Benchmark for Sn2(SO4)F2·H2O (P21/c)

Volume: calculated: r2SCAN+rVV10 13.01 Å³/atom | expt.: 13.54 Å³/atom (diffraction)